First-principles data

Q: What does PBEsol give for a N atom occupying an O lattice site (next to 2 Ge and 1 Si) in ordered Ge0.5Si0.5O2 [No. 113] (6.25% N)?
A: The unit-cell edge length a is 4.314 Å, the cell parameter along the c axis is 5.605 Å, the average distance from the impurity site to the 3 nearest atoms is 1.866 Å and the volume change per atom is 0.833 %.

Task: estimate the PBEsol result for GaInO3 [No. 148].
Answer: average volume per atom 11.1 Å³ per atom
When GaInO3 (P63/mmc) is measured, the volume is 11.42 Å³/atom (diffraction).

Task: estimate the PW91 result for the In2NP(11-20) surface [No. 156] (5.8 Å film).
Answer: CBM depth below vacuum 4.55 eV

Q: What does PBEsol give for the (110) surface of IrO2 (iridium dioxide) [No. 136] (12.6 Å film)?
A: The vacuum work function is 6.00 eV.

Q: What does r2SCAN give for a neutral Ni self-interstitial in Ni2PtIrSi4 [No. 6] (32-atom cell)?
A: The mean density of states in a window of roughly ±0.4 eV centred on EF is 0.241 states/eV per atom.

Task: estimate the r2SCAN result for Ta4AsP3 [Cm].
Answer: mass density 11.46 g cm⁻³, nearest-neighbor distance averaged over all atoms 2.537 Å, unit-cell edge length a 11.97 Å, unit-cell parameter b 3.342 Å, cell parameter along the c axis 6.735 Å and angle β between the conventional lattice vectors a and c 106.3 degrees

Task: estimate the vdW-DF-C09 result for a neutral Si vacancy defect (site 2 of 5) in SnSi5 [No. 164] (36-atom cell, Si-rich) (remark: doubtful: it includes the strain energy of another functional's geometry).
Answer: formation energy E_f 0.71 eV

Q: What does PBE give for Pb4C3Ge [P-43m]?
A: The mean density of states in a window of roughly ±0.4 eV centred on EF is 0.230 states/eV per atom.

Task: estimate the PBEsol result for the WCoP(010) surface [No. 62] (3.7 Å film).
Answer: surface formation energy 2.66 J m-2

Task: estimate the PET-OMat-S (machine-learned potential) result for ordered AgAsS1.5Te1.5 [No. 8].
Answer: average volume per atom 27.5 Å³ per atom

Q: What does PBE give for the (110) surface of MoC (molybdenum monocarbide) [No. 216] (11.5 Å film)?
A: The vacuum work function is 4.85 eV.
Experimentally, MoC (phase not stated) has a work function of 3.8 eV.

Task: estimate the PW91 result for Cd substituting for Sb (site 4 of 4) in BaCaSb4 [Pm] (1 in 16).
Answer: mean density of states in a window of roughly ±0.4 eV centred on EF 0.307 states/eV per atom

Task: estimate the PBEsol result for the (010) surface of orthorhombic NiGe [Pnma] (3.5 Å film).
Answer: vacuum work function 4.88 eV

Q: What does PBEsol give for Mn2V2O7 (manganese pyrovanadate) [No. 12]?
A: The unit-cell edge length a is 6.241 Å, the unit-cell parameter b is 8.633 Å, the cell parameter along the c axis is 5.009 Å, the mass density is 4.065 g cm⁻³, the nearest-neighbor distance averaged over all atoms is 1.795 Å and the angle β between the conventional lattice vectors a and c is 101.4 degrees.
In experiments on Mn2V2O7 (C2/m), a = 6.71, b = 8.726, c = 4.97 Å (on the paper's own axes) and the density is 3.8 g/cm³ (thortveitite type, X-ray).

Q: What does MACE-MPA-0 (machine-learned potential) give for the titania-II(001) surface [No. 60] (12.2 Å film)?
A: The surface formation energy is 0.84 J m-2.
In the lab, TiO2 (rutile, P42/mnm) shows a mean surface energy of 2.2 J/m² (calorimetry).

Task: estimate the PBE result for an As atom occupying a Ge lattice site in ordered Ge0.125Si0.875 [No. 111] (under -2.25% of biaxial strain in the (001) plane, 1 in 4) (remark: doubtful: it includes the strain energy of another functional's geometry).
Answer: substitution energy E_sub 0.28 eV

Q: What does MS2 give for the (110) surface of AlSb (aluminum antimonide) (13.2 Å film)?
A: The ionization potential (IP) is 5.12 eV.
Experiment gives the (110) surface of AlSb (F-43m) an ionisation energy of 5.22 eV ((110) face).

Q: What does AM05 give for AuPt [No. 123] (remark: doubtful: it includes the strain energy of another functional's geometry)?
A: The enthalpy of mixing ΔH_mix with respect to pure Fm-3m platinum and Fm-3m gold is 79.57 meV/atom.

Q: What does PBE give for Ta substituting for Zr (site 1 of 2) in a sheet of Zr2N2ClBr (1 in 8) (remark: doubtful)?
A: The vacuum work function is 4.63 eV.

Q: What does r2SCAN give for Zn substituting for Ga (site 2 of 2) in Ga2Al3As5 [Cm] (1 in 6) (remark: doubtful)?
A: The substitution energy E_sub is 0.89 eV.

Q: What does MACE-MPA-0 (machine-learned potential) give for the Zn5MgO6(10-10) surface [No. 157] (14.6 Å film)?
A: The surface formation energy is 0.93 J m-2.

Task: estimate the HSE06@PBE result for the wurtzite cadmium selenide(10-10) surface [No. 186] (7.5 Å film).
Answer: calculated E_gap 2.12 eV
Measurements on bulk CdSe (P63mc) find a band gap of 1.7 eV (bulk).

Q: What does PBE+D3(BJ) give for a neutral Sn self-interstitial in Sn2NbS4Se2 [No. 156] (36-atom cell)?
A: The maximum atomic displacement in the host lattice is 0.380 Å.

Task: estimate the PBEsol result for the MoSi3C4(11-20) surface [No. 156] (4.6 Å film).
Answer: CBM depth below vacuum 4.99 eV

Task: estimate the PBE result for a neutral Sr vacancy defect in cubic STO (40-atom cell, from the pure elements) (remark: doubtful: it includes the strain energy of another functional's geometry).
Answer: formation energy E_f 8.67 eV

Q: What does PBEsol give for a Cd atom occupying a Ga lattice site in ordered In0.5Ga0.5P0.5As0.5 [No. 115] (under +1.5% of biaxial strain in the (001) plane (on the ordered crystal's own axes), 1 in 8)?
A: The unit-cell edge length a is 4.130 Å, the cell parameter along the c axis is 11.52 Å, the average distance from the impurity site to the 4 nearest atoms is 2.568 Å and the volume change per atom is 1.040 %.

Q: What does PET-MAD-S 1.6 (machine-learned potential) give for the (010) surface of TaVF [Cm] (4.6 Å film)?
A: The surface formation energy is 1.76 J m-2.

Task: estimate the PBE+D3(BJ) result for 4H(b)-tantalum diselenide.
Answer: formation energy from the elements -0.81 eV/atom

Task: estimate the PBE result for CoCd3Se3S [No. 38].
Answer: average distance from Se to its 4 nearest neighbors 2.620 Å

Q: What does PET-OMat-S (machine-learned potential) give for Ni2Pt3PdCo2 [No. 38]?
A: The average volume per atom is 13.3 Å³ per atom.

Q: What does LDA give for the (110) surface of fluorite CdF2 [Fm-3m] (9.4 Å film)?
A: The ionization potential (IP) is 7.58 eV.
Experimentally, CdF2 (Fm-3m) has an ionisation energy of 11.7 eV (photoemission threshold, UPS).

Q: What does PET-OMat-S (machine-learned potential) give for C14 HfAl2 [P63/mmc]?
A: The formation energy from the elements is -0.44 eV/atom.